DFT results

DFT (PBE) run on orthorhombic CaCl2 [Pnnm, orthorhombic], (010) plane strained biaxially by +1.2% (remark: doubtful: the cell may not be fully relaxed) finished: energy relative to the unstrained cell = 0.668 meV/atom, mean in-plane stress, positive in tension = 0.384 GPa
MACE-MPA-0 (machine-learned potential) run on Ni2AgCoGe4 [Pm, monoclinic] finished: energy of formation = -0.11 eV/atom
GFN1-xTB (tight binding) run on Ge7C [Amm2, orthorhombic] (remark: without LO-TO splitting) finished: top optical phonon = 401 cm-1
DFT-LDA run on Ga2Pd2Sm [I4/mmm, tetragonal], (110) plane strained biaxially by +2% finished: lattice constant a = 4.068 Å, lattice constant c = 11.04 Å, density = 9.147 g/cm³, mean distance to the nearest neighbour = 2.618 Å, shortest distance from Pd to its first shell of neighbours = 2.494 Å, longest distance from Pd to its first shell of neighbours = 2.494 Å; vs measured: unstrained Ga2Pd2Sm (I4/mmm): a = 4.217, c = 10.414 Å (298 K, diffraction)
GLLB-SC run on trigonal Se [P3121], -1% uniaxial strain along [11-20] finished: mean electron mass = 0.22 m_e
PBE+D3(BJ) run on hexagonal Sb2Te, (0001) plane strained biaxially by -1% finished: lattice constant a = 4.264 Å, lattice constant c = 17.41 Å, density = 6.748 g/cm³, mean distance to the nearest neighbour = 2.982 Å, shortest distance from Te to its first shell of neighbours = 3.006 Å, longest distance from Te to its first shell of neighbours = 3.398 Å; vs measured: unstrained Sb2Te (P-3m1): a = 4.272, c = 17.633 Å
PET-MAD-S 1.6 (machine-learned potential) run on Zn2SnGeN4 [Pc], +1.5% uniaxial strain along [001], other dimensions held finished: energy relative to the unstrained cell = 2.357 meV/atom, uniaxial stress, positive in tension = 4.068 GPa
SCAN run on In2PSb [P3m1, trigonal], (11-20) plane strained biaxially by +0.5% (remark: doubtful: the k-mesh, or the interpolation on it, may be too coarse) finished: density of states within about 0.2 eV of the Fermi level = 0.044 states/eV per atom
r2SCAN meta-GGA run on MoWO6 [Imma, orthorhombic], uniaxial [010] strain of +1% finished: longest distance from Mo to its first shell of neighbours = 1.913 Å, mean transverse strain = -0.228 %
GFN1-xTB (tight binding) run on Al3InP2As2 [Pmm2, orthorhombic], (010) plane strained biaxially by +1.5% finished: volume = 23.1 Å³/atom
DFT (PBE) run on Ba2LaCu2BiO7 [Pmm2] (remark: doubtful) finished: density of states within about 0.4 eV of the Fermi level = 0.228 states/eV per atom
DFT (PBEsol) run on VAg4O4 [I-4, tetragonal], (100) plane strained biaxially by +0.5% finished: lattice constant c = 4.264 Å, density = 7.004 g/cm³, mean distance to the nearest neighbour = 1.956 Å, shortest distance from Ag to its first shell of neighbours = 2.234 Å, longest distance from Ag to its first shell of neighbours = 2.396 Å, strain normal to the (100) plane = -0.593 %
r²SCAN+D3(BJ) run on ZrSSe [C2/m, monoclinic], at the lattice parameters of SnSSe (remark: doubtful) finished: mean electron mass = 0.58 m_e
SevenNet-0 (machine-learned potential) run on RbCsGe2Cl6 [Pm, monoclinic], under uniaxial strain of +1.6% in the [100] direction, other dimensions fixed finished: energy relative to the unstrained cell = 0.443 meV/atom, uniaxial stress, positive in tension = 0.241 GPa
DFT (PBEsol) run on Sc2YN3 [P-3m1, trigonal] finished: energy of formation = -1.98 eV/atom
HSEsol run on ottemannite Sn2S3, +3% biaxial strain in (010), no Poisson relaxation finished: calculated smallest direct gap = 1.379 eV